Band gap, by material and method

LaIr3B2 (P6/mmm). Calculations give 0.00 eV with r2SCAN+rVV10, 0.00 eV with rSCAN, 0.00 eV with GGA-PBE, 0.00 eV with r²SCAN and 0.00 eV with HSE. In the lab it is 0 eV (a metal, no gap).

TiOsP (P-62m). Calculations give 0.00 eV with GGA-PBE, 0.00 eV with r²SCAN, 0.00 eV with GGA-PBEsol, 0.00 eV with HSE and 0.00 eV with LDA. In the lab it is 0 eV (C22 (Fe2P type), a metal, no gap).

H-phase Ti2CS. Calculations give 0.00 eV with revTPSS, 0.00 eV with r²SCAN, 0.00 eV with GGA-PBEsol, 0.00 eV with rSCAN and 0.00 eV with LDA. Experiment gives 0 eV (MAX phase, a metal, no gap).

Ca5Al2Sb6 (Pbam). Calculations give 0.90 eV with GW (G₀W₀@HSE06), 0.63 eV with HSE, 0.39 eV with r²SCAN, 0.55 eV with HSE06 with spin-orbit coupling and 0.60 eV with HSE06+D3. In the lab it is 0.65 eV (optical gap, Ca5Ga2As6 type, optical absorption) and 0.5 eV.

Na2Zn2S3 (C2/c). Calculations give 2.82 eV with r²SCAN, 3.40 eV with HSE and 2.80 eV with r2SCAN+rVV10. Experiment gives 3.6 eV (powder, diffuse reflectance).

EuNi2P4 (Fddd). Calculations give 0.00 eV with r2SCAN+rVV10 and 0.00 eV with r²SCAN. In the lab it is 0 eV (metallic, no gap).

Y5Ge3 (P63/mcm). Calculations give 0.00 eV with GGA-PBE, 0.00 eV with GGA-PBEsol, 0.00 eV with LDA, 0.00 eV with r²SCAN and 0.00 eV with LAK. Experiment gives 0 eV (metallic, no gap).

Rb3Sb2Br9 (P-3m1). Calculations give 1.70 eV with GGA-PBEsol, 1.94 eV with GGA-PBE, 1.53 eV with LDA, 2.07 eV with r²SCAN and 3.13 eV with PBE0. In the lab it is 2.48 eV (optical gap, at an unstated temperature).

LiBi4Ta3O14 (C2/c). Calculations give 3.67 eV with r2SCAN+D3(BJ), 4.45 eV with HSE, 7.33 eV with CAM-B3LYP, 3.70 eV with r²SCAN and 3.17 eV with GGA-PBEsol. In the lab it is 3.5 eV (UV-visible spectra).

cubic Laves phase YbAl2. Calculations give 0.00 eV with r²SCAN. In the lab it is 0 eV (a metal, no gap).

YOF (R-3m). Calculations give 7.38 eV with G₀W₀@r2SCAN, 5.34 eV with r2SCAN+rVV10 and 6.52 eV with HSE. Measurements give 7.2 eV (powder).

beta-TeI. Calculations give 1.35 eV with HSE06+D3(BJ), 1.33 eV with HSE, 0.40 eV with LDA, 0.94 eV with r2SCAN+D3(BJ) and 1.40 eV with GW (G₀W₀@r2SCAN). Measurements give 0.78 eV (β, single crystal, thermal gap from conductivity, electrical conductivity vs temperature).

rhombohedral Sb2Te3 (R-3m). Calculations give 0.50 eV with r²SCAN, 0.00 eV with LDA, 0.40 eV with GW (G₀W₀@HSE06), 1.24 eV with PBE0 and 0.26 eV with GGA-PBE. Experiment gives 0.3 eV (tetradymite, 298 K).

Y4Si3S12 (R3c). Calculations give 3.06 eV with HSE and 2.48 eV with r²SCAN. In the lab it is 2.5 eV (trigonal).

Cs2AgFeCl6 (Fm-3m). Calculations give 2.17 eV with HSE, 0.76 eV with r²SCAN and 1.18 eV with r2SCAN+U+rVV10. Measurements give 1.55 eV and 1.6 eV (cubic double perovskite, UV-Vis diffuse reflectance).

ThNi2Al3 (P6/mmm). Calculations give 0.00 eV with r²SCAN. Experiment gives 0 eV (Haucke compound, a metal, no gap).